DFT results

HSE03 predicts that the (010) surface of AuAlS2 [P2/c] (10.6 Å film) has a calculated VBM–CBM gap of 2.23 eV.
HISS gives lanthanum aluminate [Imma, #74] a calculated VBM–CBM gap of 5.94 eV. In experiments on LaAlO3 (rhombohedral perovskite, R-3c), the band gap is 5.5 eV (single crystal, 300 K, VUV optical absorption).
DFT-HSE06 gives a (101)-oriented Pd₄Te surface [P4̄2₁c, #114] (7.9 Å thick film) a calculated VBM–CBM gap of 0.00 eV.
HSE12s predicts that LaSF [P4/nmm] has a calculated VBM–CBM gap of 2.30 eV. As measured, LaSF (P4/nmm) has an optical gap of 2.8 eV (at an unstated temperature).